- La2O2Te (I4/mmm), start: r²SCAN: GW (G₀W₀@r2SCAN) calculated bandgap energy 3.33 eV
- SrSn2O3 (010) surface (No. 54): r2SCAN+rVV10 ionisation energy 5.68 eV
- LiReO2F4 (P-421m): r2SCAN+rVV10 E_form -2.45 eV per atom
- MgCuGaSn3As6 (001) surface (No. 111): r2SCAN meta-GGA (remark: on the CuGa side of (001), O next to Ga, H to As) r2SCAN E_act for H2O_ads dissociation 1.00 eV, r2SCAN activation energy for H2O dissociation from the gas phase 0.53 eV, r2SCAN final-state (FS) energy of H2O split into neighbouring adsorbates 0.09 eV, r2SCAN transition-state energy for H2O dissociation 0.53 eV
- MgZnGa2Al2Te2Se6 (No. 35): the study of doping limits (r2SCAN+rVV10, against HSE06's band edges) E_CBM − E_pin for n-type doping 0.66 eV, E_pin(p-type) − E_VBM 0.17 eV, doping limit (lesser of n-type and p-type) 0.17 eV
- K2Sc3InSe6 (No. 12): HSE06 hybrid DFT calculated minimum direct energy gap 2.38 eV, calculated Eg (with SOC) 1.71 eV
- NbC (P4/mmm): r2SCAN meta-GGA volume per atom 11.6 Å³ per atom; vs lab value: NbC (Fm-3m): volume = 11.16 Å³/atom (diffraction)
- Li2Al2Te3Se (No. 5): HSE06+D3 calculated bandgap energy 3.01 eV
- TmPt9Bi2 (No. 164): r2SCAN meta-GGA D_calc 18.68 g/cc, energy above the convex hull of competing phases 109 meV/atom, total DOS at the Fermi energy 0.50 per eV per atom
- KScTeS (R3m): r2SCAN+rVV10 volume per atom 27.0 Å³ per atom
- Sc7Pd39Sn8SiB (Imm2), (010) surface: r2SCAN meta-GGA work function φ 4.67 eV
- Ba3In(BO3)3 (No. 148): HSE06 hybrid DFT calculated minimum direct energy gap 5.61 eV, calculated Eg (with SOC) 5.44 eV, D_calc 5.26 g/cc, energy above the convex hull of competing phases -19 meV/atom
- HfMo7 (010) surface (No. 12): r2SCAN meta-GGA surface energy γ 2.86 J m-2
- CsPd15B2S2 (No. 5): r2SCAN meta-GGA bulk modulus K 68 GPa
- Ba16Ag16Sb15P (No. 38), without spin polarization: HSEsol calculated bandgap energy 0.45 eV
- 2H-LiTaS2 (No. 194): r2SCAN+rVV10 E_form -1.43 eV per atom